Computed values

Task: estimate the PBE0@PBE result for ordered PbSe0.5Te0.5 in R-3m (at 1 GPa).
Answer: computed minimum vertical band gap 1.267 eV
When PbSe0.5Te0.5 (alloy, Fm-3m) at ambient pressure is measured, the band gap is 0.3 eV (300 K, optical gap).